Simulation summary

When NiAs-type lanthanum monoiodide is calculated with DFT (PBEsol), the DOS within ~0.2 eV of EF is 0.561 states/eV per atom, the average band velocity magnitude at EF is 3.876 10⁵ m/s, the arithmetic mean of the Voigt and Reuss shear moduli is 35.70 GPa, the VRH Young's modulus is 87.10 GPa, the single-crystal elastic constant C11 is 82.63 GPa and the single-crystal elastic constant C12 is 28.25 GPa.
When AgAl3 [P63/mmc] (on the lattice of IrAl3) is calculated with MS2, the DOS within ~0.2 eV of EF is 0.401 states/eV per atom.
When alpha-nickel(II) sulfide is calculated with DFT (PBE), the DOS within ~0.2 eV of EF is 0.669 states/eV per atom and the average band velocity magnitude at EF is 3.553 10⁵ m/s.
We ran LDA (VWN) on shandite-type Ni3Pb2Se2 [R-3m] and found that its DOS within ~0.2 eV of EF is 0.613 states/eV per atom.
We ran DFT (PBEsol) on CsCl-type TiFe (at the lattice parameters of TiRu) (remark: doubtful) and found that its DOS within ~0.2 eV of EF is 0.344 states/eV per atom.
We ran PBE+D3(BJ) on fcc aluminum (under biaxial strain of +1% in the (110) plane, other dimensions fixed) and found that its DOS within ~0.2 eV of EF is 0.401 states/eV per atom, its average band velocity magnitude at EF is 14.35 10⁵ m/s, its ħω_p (directional average) is 12.39 eV, its direction-averaged ρλ is 5.081 10⁻¹⁶ Ω m², its ΔE vs. the undeformed cell is 1.813 meV atom⁻¹ and its average in-plane stress (σxx + σyy)/2 (tensile > 0) is 1.891 GPa. In the lab, unstrained Al (Fm-3m) shows a plasma energy of 14.9 eV and a product of resistivity and mean free path of 7.6 10⁻¹⁶ Ω m² (single crystal, by Fuchs' model, residual resistivity against thickness).
We ran DFT-LDA on alpha-zirconium [P63/mmc, No. 194] (+2.4% [11-20] uniaxial strain) and found that its DOS within ~0.2 eV of EF is 1.065 states/eV per atom, its ħω_p (directional average) is 4.229 eV and its direction-averaged ρλ is 11.84 10⁻¹⁶ Ω m².
We ran AM05 on hcp hafnium ((0001) in-plane biaxial strain of +2%) and found that its DOS within ~0.2 eV of EF is 0.763 states/eV per atom, its average band velocity magnitude at EF is 4.124 10⁵ m/s, its ΔE vs. the undeformed cell is 11.33 meV atom⁻¹ and its average in-plane stress (σxx + σyy)/2 (tensile > 0) is 4.158 GPa.
When NaAlGe [P4/nmm, No. 129] is calculated with DFT (PBEsol) (remark: doubtful), the DOS within ~0.2 eV of EF is 0.149 states/eV per atom.
We ran DFT (PBEsol) on Fe2ZrSi2 [I4/mmm, No. 139] and found that its DOS within ~0.2 eV of EF is 0.762 states/eV per atom, its arithmetic mean of the Voigt and Reuss shear moduli is 94.14 GPa, its VRH Young's modulus is 243.8 GPa, its single-crystal elastic constant C11 is 300.6 GPa, its single-crystal elastic constant C12 is 133.6 GPa and its single-crystal elastic constant C13 is 156.3 GPa.
When NbW3 [P4/mmm] is calculated with DFT (PBEsol), the DOS within ~0.2 eV of EF is 0.378 states/eV per atom, the average band velocity magnitude at EF is 7.892 10⁵ m/s, the arithmetic mean of the Voigt and Reuss shear moduli is 129.3 GPa, the VRH Young's modulus is 337.3 GPa, the single-crystal elastic constant C11 is 453.2 GPa and the single-crystal elastic constant C12 is 223.1 GPa.
We ran DFT-LDA on HfPd2Si2 [I4/mmm, No. 139] and found that its DOS within ~0.2 eV of EF is 0.485 states/eV per atom.
When AgSbTe2 [R-3m] is calculated with DFT-LDA (remark: doubtful), the DOS within ~0.2 eV of EF is 0.273 states/eV per atom.
We ran DFT (PBE) on AlRu [P63/mmc, No. 194] and found that its DOS within ~0.2 eV of EF is 0.568 states/eV per atom and its average band velocity magnitude at EF is 5.634 10⁵ m/s.
When rock-salt LaP [Fm-3m] (+0.75% uniaxial strain along [001]) is calculated with LDA (VWN), the DOS within ~0.2 eV of EF is 0.096 states/eV per atom.
We ran r2SCAN meta-GGA on YCu [Pm-3m, No. 221] and found that its DOS within ~0.2 eV of EF is 0.541 states/eV per atom, its average band velocity magnitude at EF is 6.388 10⁵ m/s, its arithmetic mean of the Voigt and Reuss shear moduli is 37.32 GPa, its VRH Young's modulus is 96.01 GPa, its single-crystal elastic constant C11 is 124.9 GPa and its single-crystal elastic constant C12 is 49.81 GPa. Experimentally, it has a C11 of 113.4 GPa (300 K, experiment quoted from Morris et al. 2004) and a C12 of 47.7 GPa.
We ran PW91 on CrB-type niobium monoboride and found that its DOS within ~0.2 eV of EF is 0.236 states/eV per atom and its average band velocity magnitude at EF is 5.949 10⁵ m/s.
When rock-salt TaC [Fm-3m] is calculated with r2SCAN meta-GGA, the DOS within ~0.2 eV of EF is 0.304 states/eV per atom, the average band velocity magnitude at EF is 9.998 10⁵ m/s, the ħω_p (directional average) is 8.443 eV and the direction-averaged ρλ is 7.000 10⁻¹⁶ Ω m². Experiment gives it a plasma energy of 7.9 eV (fit to optical phase data).
When TiWAl6 [P4/mmm, No. 123] is calculated with PW91, the DOS within ~0.2 eV of EF is 0.335 states/eV per atom.
When B2 CoAl [Pm-3m] is calculated with vdW-DF, the DOS within ~0.2 eV of EF is 0.478 states/eV per atom and the average band velocity magnitude at EF is 2.818 10⁵ m/s.
When Ir3Si [Pm-3m] is calculated with DFT (PBE), the DOS within ~0.2 eV of EF is 0.984 states/eV per atom, the average band velocity magnitude at EF is 2.844 10⁵ m/s, the arithmetic mean of the Voigt and Reuss shear moduli is 133.3 GPa, the VRH Young's modulus is 348.6 GPa, the single-crystal elastic constant C11 is 421.8 GPa and the single-crystal elastic constant C12 is 241.9 GPa.
When TiZr3N4 [I4/mmm, No. 139] is calculated with DFT (PBEsol), the DOS within ~0.2 eV of EF is 0.367 states/eV per atom.
We ran AM05 on ScAuGe [P63mc, No. 186] ((0001) in-plane biaxial strain of -4.5%) (remark: doubtful) and found that its DOS within ~0.2 eV of EF is 0.218 states/eV per atom.
We ran r2SCAN meta-GGA on rhombohedral antimony (under 1 GPa) (remark: doubtful) and found that its DOS within ~0.2 eV of EF is 0.098 states/eV per atom.
We ran r2SCAN meta-GGA on full-Heusler ScNi2In and found that its DOS within ~0.2 eV of EF is 0.583 states/eV per atom and its average band velocity magnitude at EF is 5.127 10⁵ m/s.
When IrAl3 [P63/mmc, No. 194] ((0001) in-plane biaxial strain of -1.5%) is calculated with WC, the DOS within ~0.2 eV of EF is 0.236 states/eV per atom.
When V3Co [Pm-3n, No. 223] (at the lattice parameters of V3Ir) is calculated with revPBE (remark: doubtful), the DOS within ~0.2 eV of EF is 0.825 states/eV per atom.
When RhPtAgAl3 [P4mm] is calculated with PW91, the DOS within ~0.2 eV of EF is 0.351 states/eV per atom.
When PdAuSn [I4/mmm, No. 139] is calculated with r2SCAN+rVV10, the DOS within ~0.2 eV of EF is 0.426 states/eV per atom.
We ran PBE+D4 on hcp cadmium (under 1 GPa) and found that its DOS within ~0.2 eV of EF is 0.292 states/eV per atom.
When fluorite-type PtAl2 [Fm-3m] is calculated with DFT-LDA, the DOS within ~0.2 eV of EF is 0.387 states/eV per atom and the average band velocity magnitude at EF is 9.994 10⁵ m/s.
We ran LAK on cadmium telluride [P63/mmc, No. 194] and found that its DOS within ~0.2 eV of EF is 0.219 states/eV per atom, its average band velocity magnitude at EF is 3.251 10⁵ m/s and its energy difference ΔE with respect to the zincblende phase is 262.6 meV atom⁻¹.